How well do first-principles methods describe Cs2Th(AsO4)2 (I41/amd)?

Volume
- expt.: 19.19 Å³/atom (293 K, diffraction)
- calculated, r2SCAN meta-GGA: 19.37 Å³/atom